Simulation summary

Q: What does HSE06 give for tetragonal FrMoO₃F in #100?
A: The calculated minimum vertical gap between the valence and conduction bands is 3.03 eV.

Q: What does r2SCAN give for orthorhombic ordered Mg₀.₆Zn₀.₄O in #36?
A: The calculated minimum vertical gap between the valence and conduction bands is 2.96 eV.

Q: What does HSE06 give for Hf2Sn4Nb2O13 in P1?
A: The calculated minimum vertical gap between the valence and conduction bands is 2.58 eV.

Task: estimate the r2SCAN+rVV10 result for triclinic AuRuF₇ in #2.
Answer: calculated minimum vertical gap between the valence and conduction bands 1.26 eV

Task: estimate the HSE06 result for Be3(BO3)(CO3)(OH) in P21.
Answer: calculated minimum vertical gap between the valence and conduction bands 7.51 eV, volumetric mass density 2.16 g/cm3 and formation energy with respect to competing phases 37 meV/atom

Q: What does HSE06 give for monoclinic SrMgFe₄O₈ in #4?
A: The calculated minimum vertical gap between the valence and conduction bands is 4.44 eV and the volumetric mass density is 3.78 g/cm3.

Task: estimate the HSE06 result for lithium niobate-type magnesium metagermanate.
Answer: calculated minimum vertical gap between the valence and conduction bands 4.71 eV
Measurements on MgGeO3 (Pbca) find an optical gap of 5.68 eV (polycrystal, 295 K, diffuse reflectance).

Q: What does r2SCAN+rVV10 give for monoclinic HfZrSnO₅ in #14?
A: The calculated minimum vertical gap between the valence and conduction bands is 2.57 eV.

Q: What does r2SCAN give for hexagonal InHf₃N₅ in #194?
A: The calculated minimum vertical gap between the valence and conduction bands is 1.84 eV.

Task: estimate the HSE06 result for rhombohedral Ca₄RuO₆ in #167.
Answer: calculated minimum vertical gap between the valence and conduction bands 1.94 eV

Task: estimate the HSE06 result for scheelite-type yttrium vanadate in #88.
Answer: calculated minimum vertical gap between the valence and conduction bands 4.40 eV
In the lab, YVO4 (zircon, I41/amd) shows a band gap of 3.8 eV (single crystal, optical absorption and reflectance).

Q: What does HSE06 give for triclinic Cs₉SrW₅TcO₂₄ in #1?
A: The calculated minimum vertical gap between the valence and conduction bands is 4.09 eV, the volumetric mass density is 4.38 g/cm3 and the formation energy with respect to competing phases is 13 meV/atom.

Q: What does HSE06 give for NbV3O10 in P-4m2?
A: The calculated minimum vertical gap between the valence and conduction bands is 2.61 eV.

Q: What does r2SCAN+rVV10 give for LaBiRuO5 in P2/m?
A: The calculated minimum vertical gap between the valence and conduction bands is 0.60 eV.

Task: estimate the HSE06 result for monoclinic MgBeZrSiN₄ in #7.
Answer: calculated minimum vertical gap between the valence and conduction bands 4.66 eV and bandgap calculated with spin–orbit coupling (SOC) 4.15 eV

Q: What does r2SCAN+rVV10 give for tetragonal HfMoO₅ in #92?
A: The calculated minimum vertical gap between the valence and conduction bands is 3.46 eV.